GeP$_{2}$O$_{6}$F$_{2}$ (P$\bar{3}$); r²SCAN+D3(BJ); ΔE$_{f}$: -2.4 eV atom⁻¹
ZrTe$_{3}$ (P2$_{1}$/m); rev-vdW-DF2; ΔE$_{f}$: -0.7 eV atom⁻¹
PtAuAg$_{2}$ (R$\bar{3}$m); PET-MAD-S 1.6 (machine-learned potential); ΔE$_{f}$: 0.0 eV atom⁻¹
NaMn$_{3}$O$_{6}$ (C2/m); r2SCAN; ΔE$_{f}$: -2.1 eV atom⁻¹
Sc$_{2}$NiGa (P4/mmm); PBEsol; ΔE$_{f}$: -0.6 eV atom⁻¹
MnNi$_{6}$Sn (P4/mmm); rSCAN (remark: doubtful: it includes the strain energy of another functional's geometry); ΔE$_{f}$: -0.2 eV atom⁻¹
LaCdGeI (R$\bar{3}$m); rev-vdW-DF2; ΔE$_{f}$: -1.0 eV atom⁻¹
thortveitite-type Sc$_{2}$Si$_{2}$O$_{7}$; LAK; ΔE$_{f}$: -3.5 eV atom⁻¹
MoN (Pnma); SevenNet-0 (machine-learned potential); ΔE$_{f}$: -0.5 eV atom⁻¹ [observed: MoN (phase not stated): formation enthalpy = -17 kcal/mol]
WPt$_{2}$SSe$_{5}$ (P3m1); PET-OMat-S (machine-learned potential) (remark: doubtful: it includes the strain energy of another functional's geometry); ΔE$_{f}$: -0.3 eV atom⁻¹
LaYAl$_{2}$ (Fm$\bar{3}$m); HSE06 (remark: doubtful: it includes the strain energy of another functional's geometry); ΔE$_{f}$: -0.5 eV atom⁻¹
Li$_{2}$ZnGeO$_{4}$ (I$\bar{4}$2m); SevenNet-l3i5 (machine-learned potential); ΔE$_{f}$: -1.9 eV atom⁻¹
Fe$_{6}$GaSn (P$\bar{6}$m2); revTPSS (remark: doubtful: it includes the strain energy of another functional's geometry); ΔE$_{f}$: -0.1 eV atom⁻¹
In$_{3}$NAs$_{2}$ (Imm2); SevenNet-l3i5 (machine-learned potential); ΔE$_{f}$: 0.0 eV atom⁻¹
D022-type Ni$_{3}$Al; HSE06; ΔE$_{f}$: -0.3 eV atom⁻¹ [observed: Ni3Al (Pm-3m): formation enthalpy = -160 kJ/mol (give or take 0.017, at room temperature, by solution calorimetry)]
Ru$_{2}$IrO$_{6}$ (P$\bar{3}$m1); LDA; ΔE$_{f}$: -1.3 eV atom⁻¹
Cu2As2O2SSe (P4mm); HSE06+D3(BJ) (remark: doubtful: it includes the strain energy of another functional's geometry); ΔE$_{f}$: -0.4 eV atom⁻¹
InB$_{6}$N$_{4}$As$_{3}$ (Imm2); PBEsol; ΔE$_{f}$: 0.0 eV atom⁻¹
V$_{5}$CrFe$_{4}$ (P4/mmm); SevenNet-l3i5 (machine-learned potential); ΔE$_{f}$: -0.2 eV atom⁻¹
Cu$_{2}$ZnSnS$_{4}$ (Aem2); PET-OMat-S (machine-learned potential); ΔE$_{f}$: -0.4 eV atom⁻¹ [observed: Cu2ZnSnS4 (I-4): formation enthalpy = -467.6 kJ/mol, or -0.6058 eV/atom]
Rb$_{2}$NbCl$_{6}$ (Fm$\bar{3}$m); rSCAN; ΔE$_{f}$: -1.9 eV atom⁻¹ [observed: formation enthalpy = -1619 kJ/mol, or -1.864 eV/atom]
Zn$_{6}$SnSiNF (F$\bar{4}$3m); LDA (remark: doubtful: it includes the strain energy of another functional's geometry); ΔE$_{f}$: 0.1 eV atom⁻¹
FeMo$_{4}$CoAl$_{6}$ (Amm2); HSE06; ΔE$_{f}$: 0.1 eV atom⁻¹
Nb6Pt7 (R-3m); PET-OMat-S (machine-learned potential); ΔE$_{f}$: -0.5 eV atom⁻¹